Computed values

HSE06@PBE run on RbInBr4 [P21/c] finished: calculated Eg^dir = 3.054 eV
DFT (PBE) run on (11-20) Pb2SSe surface [P3m1, No. 156], slab thickness = 10.1 Å finished: calculated Eg^dir = 1.522 eV; vs measured: bulk PbS0.5Se0.5 (alloy, Fm-3m): band gap 0.33 eV (300 K)
r²SCAN+D3(BJ) run on MgCl2 (magnesium chloride) [Pmma, No. 51], two-dimensional (2D) nanosheet, number of layers: 3 finished: calculated Eg^dir = 5.278 eV; vs measured: bulk MgCl2 (R-3m): band gap 9.2 eV
HSE06 hybrid DFT run on (010) In2AlAs2Sb surface [Imm2, No. 44], slab thickness = 8.7 Å finished: calculated Eg^dir = 1.420 eV
DFT (PBE) run on Ge3Si [R3m], (11-20) surface, 6.0 Å film, hydrogen-capped finished: calculated Eg^dir = 1.493 eV
SCAN run on hexagonal diamond Si [P63/mmc] finished: calculated Eg^dir = 1.364 eV; vs measured: Si (phase not stated): smallest direct gap 3.4 eV (4.2 K, at the Γ point)
DFT (PBE) run on (110) xenotime-type lutetium phosphate surface, slab thickness = 7.2 Å finished: calculated Eg^dir = 4.517 eV; vs measured: bulk LuPO4 (I41/amd): optical gap 8.6 eV (host exciton creation energy)
HSE06 hybrid DFT run on orthorhombic tin selenide [Pnma, No. 62], two-dimensional (2D) nanosheet, number of layers: 2 finished: calculated Eg^dir = 1.481 eV; vs measured: bulk SnSe (orthorhombic layered Pmcn, Pnma): smallest direct gap 1.05 eV (300 K, polarised white-light reflection/transmission)